Calculated properties

Boltzmann equation in r2SCAN predicts that Ag2CdSiTe4 [I-42m] has an off-diagonal share of the lattice thermal conductivity at 300 K from r2SCAN Boltzmann transport of 9.56 %, a lattice thermal conductivity anisotropy κ_max/κ_min at 300 K (r2SCAN) of 1.18, a smallest principal value of the lattice thermal conductivity tensor at 300 K calculated with the r²SCAN functional of 0.88 W/m-K, a r2SCAN average phonon linewidth-to-frequency ratio at 300 K of 5.0 % and a lattice thermal conductivity (κ_xx + κ_yy + κ_zz)/3 at 300 K (r2SCAN, BTE) of 0.99 W/m-K.
r2SCAN+U gives NiAsO4 [I41md] a volumetric mass density of 5.85 g cm⁻³ and an energy above the convex hull of competing phases of 104 meV atom⁻¹.
r2SCAN meta-GGA predicts that Pd6Ag3Ge [C2/m] has an intermediate-to-maximum principal plasma frequency ratio of 0.92, a planar-surface α_s of 36 %, a T_vis (daylight, 10 nm thick film) of 28 %, a −ε_1/ε_2 at 633 nm of 0.39, a R(633 nm) of 60 % and a reflectance contrast between polarisations at 633 nm of 5 points.
HSE06 hybrid DFT gives Zn2SnGeN4 [Pc] a calculated band gap of 2.23 eV.
Meep, on r2SCAN predicts that ScPtSn [P-62c] has a WGP extinction ratio at 365 nm of 32.9 dB and a TM transmittance of the wire-grid polarizer at 365 nm of 65 %.
MPB, on r2SCAN+rVV10 with the gap of HSE06 predicts that SrGa2As2 [P2/m] (remark: the shortest wavelength that was tried) has a shortest wavelength with anomalous dispersion in a waveguide of 1585 nm.
r2SCAN+U predicts that Mn2CrSbO6 [R3] has a largest atom-resolved magnetic moment of 4.17 μ_B, a spontaneous magnetization of 0.00 T and an energy of the lowest non-ferromagnetic order relative to the ferromagnetic state of -31 meV per magnetic atom. Measurements on Mn2CrSbO6 (P21/c) find an ordered moment of 4.8 μB (for Mn, 2 K, neutron powder diffraction).
r2SCAN+rVV10, averaged at 300 K predicts that Li2ZnSiTe4 [I-42m] has an average effective mass of holes of 0.92 m_0.
r2SCAN with the coupling to phonons gives K2Pd4P3 [I-4m2] a Sommerfeld constant from r2SCAN with any spin-orbit coupling correction included of 45.19 mJ/(mol K²).
r2SCAN+U predicts that BaY2CoO5 [Immm] has a volumetric mass density of 6.05 g cm⁻³ and an energy above the convex hull of competing phases of 12 meV atom⁻¹.
strained cells' stresses (r2SCAN+rVV10) predicts that Na2Ga2GeS6 [Fdd2] has an input longitudinal modulus for the AMSET calculation of 46 GPa.
HSE06 hybrid DFT predicts that Mg3Se2S [P-3m1] (temperature: 300) has a lattice part of the thermal conductivity parallel to c at 300 K (Boltzmann transport theory, HSE06 hybrid DFT) of 4.21 W/m-K.
r2SCAN meta-GGA predicts that the (1 1 0) facet of Pd2InAl [P4/mmm] has a work function Φ of 4.64 eV.
r2SCAN meta-GGA gives the (1 0 0) facet of cubic SrNbO3 a surface energy γ of 1.31 J m⁻².
r2SCAN meta-GGA predicts that YPt2In [P63/mmc] has a volumetric mass density of 12.22 g cm⁻³, an energy above the convex hull of competing phases of -26 meV atom⁻¹, an E_coh of 5.54 eV atom⁻¹ and an electronic density of states at the Fermi level N(E_F) of 0.56 per eV per atom.
r2SCAN, with independent particles predicts that Cu3TiS4 [P-43m] has a film k at 365 nm of 1.06 and a film refractive index at 365 nm of 2.83.